Ta3ReSe8 in Imm2, #44 by rev-vdW-DF2 => DOS within ~0.4 eV of EF 0.385 states/eV per atom
MgLa2 (001) in Cmcm, #63, 14.3 Å slab by r2SCAN (remark: doubtful: the cells may differ in a second way, such as a distortion that only some of them made, so their differences needn't come from the stated change) => slab thickness between the outermost nuclei 11.87 Å
Mo3N2 (10-11) in R-3m, #166, 9.8 Å slab by PBEsol => computed energy band gap 0.00 eV
TaS2, N_S in a sheet, doped with 12.5% nitrogen by r2SCAN+SOC (remark: doubtful) => electron work function 5.11 eV
ScNi2Pt2Au in Imm2 by MACE-MPA-0 (machine-learned potential) => G_Hill 66.47 GPa, polycrystalline Young's modulus (Hill) 175.5 GPa, maximum zone-centre vibrational frequency of the computational cell 270.6 cm-1, Poisson's ratio νH in the Hill approximation 0.320, polycrystalline longitudinal elastic wave velocity vl 4.312 km/s, transverse elastic wave velocity in the polycrystal 2.218 km/s
MgSc2CSb in P4/mmm, #123, Mg_Sc (q = 0), 30-atom simulation cell by r2SCAN => DOS within ~0.4 eV of EF 0.358 states/eV per atom
monoclinic Y2O3 by HSE06 => mean atomic volume 13.7 A^3/atom; vs measured: Y2O3 (Ia-3): volume = 14.91 Å³/atom (diffraction)
ordered HfZr0.5Ti0.5N (010) in Amm2, #38, 3.7 Å slab by r2SCAN => surface energy 2.43 J m⁻²
MgSc3S in Pm-3m, #221, Se_S, doped with 12.5% selenium by HSE06 => DOS within ~0.4 eV of EF 0.582 states/eV per atom
SrNi2Ga2 in P4/nmm, #129 by PBEsol => formation energy -0.39 eV/atom
ZrNbVGe6 in P2, #3 by r2SCAN => average distance between Zr and its 10 nearest neighbours 2.825 Å, average distance between Nb and its 10 nearest neighbours 2.807 Å
NiBiTe (100) in Pmn21, #31, 11.9 Å slab by PBEsol => surface energy 0.75 J m⁻²
CaZn2GaSi (100) in I-4m2, #119, 8.0 Å slab by LDA (remark: doubtful: it includes the strain energy of another functional's geometry) => surface energy 1.04 J m⁻²
Sc6As3Sb2Bi in C2/m by PBEsol => mean atomic volume 22.3 A^3/atom
Pb3S2Se (010) in Immm, #71, 12.0 Å slab by HISS => E_vac − E_CBM 2.97 eV
ordered Zr0.5Ti0.5SnSe4 in P3m1, #156, V_Sn (q = 0) (site 2 of 2), 48-atom simulation cell by rVV10 (remark: doubtful: the moment doesn't fit the electron count, so bands are partly filled on this k-mesh) => net spin magnetisation per cell 1.598 μB, largest atomic spin magnetic moment 0.195 μB
Y4Ag2InGa in R-3m, (11-20) surface, 7.7 Å film by r2SCAN => electron work function 3.73 eV
RhPd (10-10) in P-3m1, #164, 9.4 Å slab by r2SCAN => electron work function 5.07 eV
ScCo4Al8 in Immm, #71, Hg_Al (next to 5 Al, 4 Co and 1 Sc), on 1 of 16 sublattice sites by SOGGA (remark: doubtful: it includes the strain energy of another functional's geometry) => substitution energy E_sub 1.08 eV
RbCrVCl6, thin film exposing the (11-20) face, slab thickness of about 9 Å by r2SCAN => E_vac − E_CBM 5.17 eV
Ba3Mn3Zn3Se8S in C2/m, #12, near configuration by r2SCAN (remark: not the ground state) => net spin magnetisation per cell 30 μB, largest atomic spin magnetic moment 4.604 μB, pair interaction energy E_int (negative values indicate attraction) -0.014 eV
cation-ordered rock salt Li3NbO4, Al_Nb, on 1 of 4 sublattice sites by PBEsol => net spin magnetisation per cell 2 μB, largest atomic spin magnetic moment 0.479 μB
CsLi2BaBr5 in P4/mmm, #123 by r2SCAN => a 5.321 Å, lattice parameter c 10.15 Å
Sr2GeO4 in P21/c, #14, P_O (site 1 of 4), on 1 of 16 sublattice sites by PBEsol => net spin magnetisation per cell 1 μB, largest atomic spin magnetic moment 0.363 μB